Simulation summary

With DFT-HSE06, we obtain for Rb4CrPtF12 (R-3m) a net magnetic moment μ of 0.11 μB/atom.

Calculations on Cs3MnBr5 (I4/mcm) with DFT-PBEsol yield a net magnetic moment μ of 0.56 μB/atom.

With DFT-PBE, we obtain for CrNbS4 (Cmmm) (ε_[001] = +2%, uniaxial) a net magnetic moment μ of 0.44 μB/atom.

Calculations on CrFe4B2Si (I4/mcm) (under 2.5 GPa pressure) with DFT-PBE yield a net magnetic moment μ of 0.74 μB/atom.

With DFT-PBEsol, we obtain for Ce2YScO6 (P3m1) (at 4 GPa) a net magnetic moment μ of 0.20 μB/atom.

Calculations on V3MoO6 (R3) (cell parameters taken from Nb3MoO6) with DFT-r2SCAN (remark: doubtful) yield a net magnetic moment μ of 0.30 μB/atom.

With optB86b-vdW, we obtain for CrN (chromium mononitride) (I4/mmm) a net magnetic moment μ of 0.00 μB/atom.

Calculations on PbFe2HfO6 (R3) with PBE+U yield a net magnetic moment μ of 0.00 μB/atom.

With optB86b-vdW, we obtain for IrRhCo2 (Cm) (+2% strain along [010], no Poisson relaxation) a net magnetic moment μ of 0.62 μB/atom.

Calculations on ZrTiCr2Fe2 (Amm2) (under biaxial strain of -2% in the (010) plane) with DFT-PBE yield a net magnetic moment μ of 0.27 μB/atom.

With DFT-r2SCAN, we obtain for VO2 (I4/mmm) (+0.5% biaxial strain in the (100) plane) a net magnetic moment μ of 0.33 μB/atom.

Calculations on BiVSe4 (P-6m2) (under biaxial strain of +1.5% in the (0001) plane) with DFT-HSE06 yield a net magnetic moment μ of 0.19 μB/atom.

Calculations on WFe2B3 (C2/m) with DFT-PBE yield a net magnetic moment μ of 0.50 μB/atom.

Calculations on BaCaFe2O6 (P4/mmm) (ferromagnetic) with SCAN yield a net magnetic moment μ of 0.77 μB/atom.

Calculations on Ti3Co3Ge2Si (P-6) (under biaxial strain of +1.5% in the (10-10) plane) with DFT-PBE yield a net magnetic moment μ of 0.04 μB/atom.

With DFT-HSE06, we obtain for VSnS4 (P3m1) ((0001) in-plane biaxial strain of -2.25%, no out-of-plane cell relaxation) a net magnetic moment μ of 0.17 μB/atom.

Calculations on Sr4Cr6TeO16 (C2) with PBE+U yield a net magnetic moment μ of 0.00 μB/atom.

With DFT-HSE06, we obtain for Li3Fe3NiO8 (R-3m) a net magnetic moment μ of 1.00 μB/atom.

Calculations on GdYBi2 (R-3m) (cell parameters taken from GdYSb2) with DFT-r2SCAN yield a net magnetic moment μ of 1.75 μB/atom.

With SCAN, we obtain for NiAs (nickel arsenide) (P6_3/mmc) (cell parameters taken from MnAs) a net magnetic moment μ of 0.01 μB/atom.

With DFT-PBE, we obtain for rocksalt nickel monoxide (under biaxial strain of +0.8% in the (110) plane) (remark: not the ground state) a net magnetic moment μ of 0.90 μB/atom.

With DFT-PBEsol, we obtain for K2NiF4-type Sr2MnO4 (ε_[110] = -1%, uniaxial) a net magnetic moment μ of 0.00 μB/atom.

With DFT-PBE, we obtain for LaGdO2Se (P3m1) (cell parameters taken from LaGdO2S) a net magnetic moment μ of 1.40 μB/atom.

Calculations on 1T-vanadium ditelluride with PBE+D3(BJ) yield a net magnetic moment μ of 0.25 μB/atom.

With optB88-vdW, we obtain for FeCoPtNi (Pmmm) (-1.6% biaxial strain in the (010) plane) a net magnetic moment μ of 1.39 μB/atom. In experiments on unstrained Fe0.25Co0.25Ni0.25Pt0.25 (alloy, Fm-3m), the saturation moment per atom is 1.464 μB (magnetization isotherm at 50 K).

Calculations on CdMn2SiO5 (P4/nmm) with DFT-r2SCAN yield a net magnetic moment μ of 0.00 μB/atom.

Calculations on La4AgCoO8 (Cmmm) with PBE+U yield a net magnetic moment μ of 0.00 μB/atom.

With DFT (LDA), we obtain for Ni4SiGeO8 (F-43m) (-4.5% biaxial strain in the (001) plane) a net magnetic moment μ of 0.57 μB/atom.

Calculations on CuAlCr4S8 (F-43m) (-1% biaxial strain in the (111) plane) with DFT-PBEsol yield a net magnetic moment μ of 0.85 μB/atom.

With DFT (LDA), we obtain for Rb2LiOs2O6 (R-3) a net magnetic moment μ of 0.09 μB/atom.

Calculations on Mn3Ga (Pm-3n) (ε_[111] = +1%, uniaxial) with revPBE yield a net magnetic moment μ of 0.65 μB/atom. Experiment gives unstrained Mn3Ga (D022, I4/mmm) a saturation moment per atom of 0.26 μB.

With PW91, we obtain for FeCoB (Fmmm) a net magnetic moment μ of 0.97 μB/atom.